Computed values

We ran r²SCAN-L on AlPb2Ir3 (space group P4/mmm) and found that its volume is 17.6 Å³/atom.

When thortveitite-type Sc2Ge2O7 (space group C2/m) (under biaxial strain of +3% in the (100) plane) is calculated with DFT (r2SCAN), the volume is 12.8 Å³/atom.

We ran DFT (LDA) on zinc-blende AlN and found that its volume is 10.3 Å³/atom. Experiment gives AlN (P63mc) a volume of 10.43 Å³/atom (diffraction).

We ran BLYP on Li2PtCa (space group P4/mmm) and found that its volume is 20.0 Å³/atom.

We ran hybrid DFT (HSE06) on Sn2PtSrSi (space group I4mm) and found that its volume is 23.3 Å³/atom.

When AuNb2Ta2 (space group C2/m) is calculated with DFT (r2SCAN), the volume is 17.9 Å³/atom.

When LuTaSe4 (space group P2/c) (-1% uniaxial strain along [010]) is calculated with DFT-PBEsol, the volume is 23.5 Å³/atom.

We ran hybrid DFT (HSE06) on Y2GeSe (space group R-3m) and found that its volume is 25.0 Å³/atom.

We ran DFT (r2SCAN) on Ga2In3P4Sb (space group R3m) (under biaxial strain of +0.8% in the (0001) plane) and found that its volume is 25.5 Å³/atom.

We ran PBEsol+D3(BJ) on CTe2 (space group Pa-3) and found that its volume is 28.6 Å³/atom.

We ran SevenNet-l3i5 (machine-learned potential) on Cs2SrCdBi2 (space group P-4m2) and found that its volume is 44.7 Å³/atom.

We ran DFT (r2SCAN) on In2GaAlSb2AsP (space group Cm) and found that its volume is 27.9 Å³/atom.

We ran DFT (r2SCAN) on YCrF6 (space group Fm-3m) and found that its volume is 16.9 Å³/atom.

We ran PET-OMat-S (machine-learned potential) on Mo2HfTaP4 (space group Amm2) and found that its volume is 15.7 Å³/atom.

We ran DFT (r2SCAN) on GaPSSe3 (space group P1) (+1% biaxial strain in the (001) plane) and found that its volume is 26.1 Å³/atom.

We ran DFT-PBEsol on V2Mn (space group I41/amd) and found that its volume is 12.7 Å³/atom.

When KCsO2Cl (space group Cm) is calculated with DFT (r2SCAN), the volume is 27.2 Å³/atom.

We ran r²SCAN+D4 on AlGa3PAs3 (space group P3m1) (under biaxial strain of +1% in the (0001) plane) and found that its volume is 22.3 Å³/atom.

When PtRhTi2Si2 (space group P-6m2) is calculated with MS-PBEl, the volume is 14.3 Å³/atom.

We ran PET-OMAD-S (machine-learned potential) on ordered CdSe0.8Te0.2 (space group C2/m) and found that its volume is 23.3 Å³/atom.

When HfZnCu2S2Te2 (space group Fmm2) (at a pressure of 4 GPa) is calculated with DFT-PBEsol, the volume is 21.5 Å³/atom.

When In4Se3S (space group R3m) is calculated with rVV10, the volume is 29.8 Å³/atom.

When Ca2PdPt (space group Fm-3m) is calculated with DFT-PBEsol, the volume is 20.4 Å³/atom.

We ran optB88-vdW on Cd3HgZn2Se6 (space group P3m1) and found that its volume is 28.1 Å³/atom.

We ran PBE0+SOC on AgGa2AsTe2 (space group I-4m2) and found that its volume is 28.0 Å³/atom.

We ran hybrid DFT (HSE06) on AlInSc4N6 (space group Amm2) and found that its volume is 11.1 Å³/atom.

We ran LAK on ordered Sn0.125Si0.875 (space group P-43m) and found that its volume is 22.2 Å³/atom.

We ran SOGGA on Au2AgZn (space group P4/mmm) and found that its volume is 15.8 Å³/atom.

When Bi4Y4Gd3La (space group C2/m) is calculated with DFT (r2SCAN), the volume is 30.1 Å³/atom.

When MgCu2SnSe4 (space group I-4) is calculated with optB88-vdW, the volume is 25.3 Å³/atom.

We ran rVV10 on ordered PtS0.25Se1.75 (space group P3m1) and found that its volume is 21.4 Å³/atom.

We ran hybrid DFT (HSE06) on BaClBr (space group P4/nmm) and found that its volume is 35.6 Å³/atom.